Simulation summary

## trigonal Ge3Si in P3m1, -1.5% biaxial strain in the (0001) plane
DFT-PBEsol results
softest optical mode frequency at q = 0 (negative if unstable): 49.19 cm-1

## trigonal manganese dibromide in P-3m1
rev-vdW-DF2 results
remark: not the ground state
softest optical mode frequency at q = 0 (negative if unstable): 86.02 cm-1

## Cd2NbC2 in Imm2
PET-OMat-S (machine-learned potential) results
softest optical mode frequency at q = 0 (negative if unstable): -43.96 cm-1

## orthorhombic Mo3S8V in Imm2
GFN1-xTB (tight binding) results
remark: doubtful: it relaxed to a cell whose proportions differ from the given one's by over 8%
softest optical mode frequency at q = 0 (negative if unstable): 16.17 cm-1

## beta-trisilicon tetranitride in P63/m
DFT-PBE results
softest optical mode frequency at q = 0 (negative if unstable): 176.8 cm-1
average high-frequency dielectric constant: 4.267
experiment: electronic permittivity = 4

## orthorhombic BiSZn in Pnma
PET-OMat-S (machine-learned potential) results
softest optical mode frequency at q = 0 (negative if unstable): -54.44 cm-1

## aluminium nitride
PET-OMAD-S (machine-learned potential) results
softest optical mode frequency at q = 0 (negative if unstable): 224.5 cm-1

## tetragonal Al6BGaSb8 in P-42m
PET-OMAD-S (machine-learned potential) results
softest optical mode frequency at q = 0 (negative if unstable): 52.02 cm-1

## SrCaPI in Pmm2
PBE+D3(BJ) results
softest optical mode frequency at q = 0 (negative if unstable): 20.32 cm-1

## In3AsSb2 in Imm2
DFT-PBE results
softest optical mode frequency at q = 0 (negative if unstable): 40.04 cm-1

## A7 elemental antimony
DFT-PBE results
softest optical mode frequency at q = 0 (negative if unstable): 106.3 cm-1

## trigonal MgS4Zn3 in P3m1, -0.75% biaxial strain in the (0001) plane
DFT-PBEsol results
softest optical mode frequency at q = 0 (negative if unstable): 49.94 cm-1

## tetragonal CaSe2 in I4/mmm, +2% uniaxial strain along [001]
r²SCAN+rVV10 results
softest optical mode frequency at q = 0 (negative if unstable): 36.95 cm-1

## trigonal GeSi2 in P-3m1, -1.2% uniaxial strain along [1-100]
DFT-PBEsol results
softest optical mode frequency at q = 0 (negative if unstable): 71.88 cm-1

## SnSi4Ge5 in I-4m2
DFT-PBE results
softest optical mode frequency at q = 0 (negative if unstable): 46.33 cm-1

## In4TeSe2S in P3m1
MACE-MPA-0+D3(BJ) (machine-learned potential) results
softest optical mode frequency at q = 0 (negative if unstable): 15.55 cm-1

## monoclinic CaMgN2Zn in P2/c
MACE-MPA-0 (machine-learned potential) results
softest optical mode frequency at q = 0 (negative if unstable): 93.51 cm-1

## orthorhombic GeSi in Pmma
DFT (LDA) results
softest optical mode frequency at q = 0 (negative if unstable): 98.74 cm-1

## tetragonal hafnium zirconate in P-4m2, +1.2% biaxial strain in the (001) plane
MACE-MPA-0+D3(BJ) (machine-learned potential) results
softest optical mode frequency at q = 0 (negative if unstable): 25.87 cm-1

## hexagonal C2VW in P-6m2
PET-MAD-S 1.6 (machine-learned potential) results
softest optical mode frequency at q = 0 (negative if unstable): 221.3 cm-1

## trigonal NiPt2Rh in P3m1
PET-OMat-S (machine-learned potential) results
softest optical mode frequency at q = 0 (negative if unstable): 36.22 cm-1

## cubic barium titanium oxide in Pm-3m, on the lattice of SrTiO3
DFT-PBE results
softest optical mode frequency at q = 0 (negative if unstable): -100.1 cm-1
average high-frequency dielectric constant: 6.672
experiment: unstrained BaTiO3 (tetragonal perovskite, P4mm): electronic permittivity = 5.3 (single crystal, ellipsometry)

## cubic PbTiO3 in Pm-3m
DFT-PBEsol results
softest optical mode frequency at q = 0 (negative if unstable): -149.7 cm-1
average high-frequency dielectric constant: 8.644
direction-averaged n(0): 2.940
Δn (n_e − n_o): 0.000
experiment: PbTiO3 (P4mm): electronic permittivity = 7 (300 K); PbTiO3 (tetragonal, P4mm): refractive index = 2.75 (at 589 nm)

## Cd3S2Se in P3m1, -3% biaxial strain in the (0001) plane
PET-MAD-S 1.6+D3(BJ) (machine-learned potential) results
softest optical mode frequency at q = 0 (negative if unstable): 27.82 cm-1

## tetragonal NbPS4 in I-4
DFT-PBE results
softest optical mode frequency at q = 0 (negative if unstable): 95.69 cm-1

## cubic ClO4Tl in F-43m, +2.25% biaxial strain in the (110) plane, other dimensions held
DFT-PBE results
softest optical mode frequency at q = 0 (negative if unstable): -68.42 cm-1
average high-frequency dielectric constant: 2.435
direction-averaged n(0): 1.560
experiment: unstrained ClO4Tl (Pnma): refractive index = 1.6541 (at 589 nm, greatest principal value)

## CdCl2, sheet, +2% uniaxial strain in its plane, at right angles to a shortest lattice vector
SevenNet-0+D3(BJ) (machine-learned potential) results
softest optical mode frequency at q = 0 (negative if unstable): 109.4 cm-1

## o-hafnium dioxide in Pca21, +1.6% uniaxial strain along [100]
PET-OMat-S (machine-learned potential) results
softest optical mode frequency at q = 0 (negative if unstable): 114.3 cm-1

## gallium(III) nitride, on the lattice of AlN
DFT-PBE results
softest optical mode frequency at q = 0 (negative if unstable): 129.0 cm-1
average high-frequency dielectric constant: 5.438
direction-averaged n(0): 2.332
Δn (n_e − n_o): 0.021
experiment: unstrained GaN (P63mc): electronic permittivity = 5.47, refractive index = 2.33

## trigonal Al2As2GaSb in P3m1
DFT-r2SCAN results
softest optical mode frequency at q = 0 (negative if unstable): 53.89 cm-1

## monoclinic As2GaIn2P in Cm, +2% biaxial strain in the (001) plane, other dimensions held
DFT-PBEsol results
softest optical mode frequency at q = 0 (negative if unstable): 59.46 cm-1

## rhombohedral AgPtRu3 in R3m
PET-OMAD-S (machine-learned potential) results
softest optical mode frequency at q = 0 (negative if unstable): 62.05 cm-1